First-principles data

Crystal; Space group; System; Method; Remark; Result; lab value
N2 bound to the (001) face of NaF strained by −2%; -; -; PySCF (PBE0-D3 in an embedded cluster); -; EB 0.0753 eV; -
rhombohedral ThNCl; R-3m, rhombohedral; -; r2SCAN+rVV10; -; "density 7.08 g/cm3; energy relative to competing phases 73 meV/atom; E_coh per atom 6.59 eV per atom"; -
ZnTe with 10^18.3 lithium dopant atoms per cubic centimetre, synthesized at 1000 °C with the anion share set to 1; -; -; VASP (PBEsol with hybrid band edges); in holes, at the solubility limit; log₁₀(doping limit/cm⁻³) 18.93; -
KNaO; Cm; -; DFT-r2SCAN; -; ΔEf -1.21 eV per atom; -
Ca2(PO4)I; Pbcm; -; DFT-r2SCAN; -; calculated direct gap Eg^dir 4.76 eV; -
Al2GaInN4 (2H polytype, 16 µm layer, dopant conc. 2E+15 cm⁻³); -; -; PBE bands corrected to HSE06 with PBE electron-phonon scattering, in energy-diffusion and device equations; -; VBR 4000 V; -
rhombohedral Sm2MgCF4; R-3m, rhombohedral; -; DFT-r2SCAN; 4f moments left out; net spin moment 0.00 μB per atom; -
KCuO2; Cmcm; -; r2SCAN+rVV10; -; net spin moment 0.00 μB per atom; -
monoclinic CoP2(1 0 0) slab; P21/c, monoclinic; -; learned potential, on a structure that it relaxed and DFT didn't; -; "machine-learning force field (MLFF) adsorption energy ΔE_ads of C at a geometry relaxed only with the MLFF 3.69 eV; ML-potential ΔE_ads(CH3) on the ML-relaxed, not DFT-relaxed, structure -0.16 eV; adsorption energy difference (C minus CH3) from a machine-learning interatomic potential at its own optimized geometry without DFT reoptimization 3.84 eV"; -
orthorhombic La4C2Cl5; Immm, orthorhombic; -; r2SCAN+rVV10; -; "γ (most stable face and termination) 0.36 J m-2; Φ (lowest-energy face, lowest-energy termination) 2.06 eV"; -
orthorhombic YRhSb; Pnma, orthorhombic; -; DFT-r2SCAN; -; ΔEf -1.11 eV per atom; -
MgBe2N2; Pnma; -; DFT-HSE06; -; calculated direct gap Eg^dir 5.32 eV; -
+0.5% strained GaP with Cd at a concentration of 1×10¹⁷ cm⁻³; -; -; VASP (r2SCAN); the next with an even envelope; level spacing ΔE (ground to next level) 29.0 meV; -
monoclinic Ga2Al2SeS5; Cm, monoclinic; -; DFT-HSE06; -; calculated VBM–CBM gap 2.45 eV; -
MoS2, doped with 10^16.1 cm⁻³ Ta, grown at 600 °C with anion share 1 and 10^−4 bar of hydrogen, annealed at 600 °C; -; -; our DFT code (r2SCAN); hydrogen from H2 or its compound with the anion, whichever gives it the lower chemical potential; "base-10 logarithm of the hole concentration per cm³ 16.07; log₁₀ of the solute saturation concentration in cm⁻³ 20.15; supersaturation Δμ -1.16 eV"; -
orthorhombic Tb2Ir3Si5; Ibam, orthorhombic; -; DFT-r2SCAN; -; volume 16.5 Å³/atom; -
orthorhombic TaCrSi; Pnma, orthorhombic; -; DFT-r2SCAN; -; "maximum magnetic moment on an individual atom 2.25 μ_B; magnetisation μ0M 0.00 T; absolute value of the spin polarization at EF 0.0 %; lowest energy among non-FM spin configurations, referenced to FM -126 meV per magnetic atom"; -
(Ga, Sn)-codoped Ge (N_Ga = 10^20.45 cm⁻³, N_Sn = 10^20.7 cm⁻³, T_growth = 900 °C); -; -; HSE (25% exact exchange in Si, 33% in Ge) defect energies in mass action; in holes, at the solubility limit; log₁₀(doping limit/cm⁻³) 20.72; -
LiLa2HO3; Immm; -; DFT-r2SCAN; -; volume 12.4 Å³/atom; -
zinc-blende SiC; -; -; DFT-HSE06; -; calculated direct gap Eg^dir 5.73 eV; smallest direct gap = 6.0 eV (3C, 298 K)
trigonal Ba4Ir3Ga(10-10) slab; P-3m1, trigonal; -; DFT-r2SCAN; -; surface energy 0.52 J m-2; -
Ba3Cu6Sn2Sb4; I4/mmm; (001) surface; DFT-r2SCAN; -; work function 2.34 eV; -
β-ZrNiH; Cmcm, orthorhombic; -; r2SCAN+rVV10; -; volume 11.3 Å³/atom; volume = 11.76 Å³/atom (diffraction)
triclinic Sr4MgRe2O12; P-1, triclinic; -; DFT-r2SCAN; -; "density 6.24 g/cm3; energy relative to competing phases 46 meV/atom; E_coh per atom 5.67 eV per atom"; -
monoclinic UMoO6; P21/m, monoclinic; -; DFT-HSE06; -; calculated VBM–CBM gap 2.23 eV; -
SiMe(tBu)(NMe2)2, 200 °C; -; -; B3LYP-D3(BJ); -; "oxide-surface transition-state energy 0.41 eV; reaction energy (oxide surface) -0.93 eV"; -
orthorhombic NbSBr; Imm2, orthorhombic; -; DFT-r2SCAN; -; "density 4.96 g/cm3; energy relative to competing phases 14 meV/atom; E_coh per atom 4.81 eV per atom"; -
SrNiSn2; Cmcm; -; DFT-PBE; -; net spin moment 0.00 μB per atom; -
rhombohedral Ca6MoH12; R-3, rhombohedral; -; r2SCAN+rVV10; -; ΔEf -0.47 eV per atom; -
monoclinic LaI2; C2/m, monoclinic; -; r2SCAN+rVV10; -; volume 41.2 Å³/atom; LaI2 (I4/mmm): volume = 35.81 Å³/atom (diffraction)
CaBeF4; I41/amd; ion: Ca, by: vacancy, directions: 1; r2SCAN+rVV10 (on a learned potential's structures, which DFT didn't relax again where its forces were small, with any size correction from that potential's own relaxations); -; Ca migration energy Em (vacancy mechanism) 1.24 eV; -
cubic Ba2ZrTiO6; Fm-3m, cubic; -; DFT-HSE06; -; calculated direct gap Eg^dir 3.89 eV; -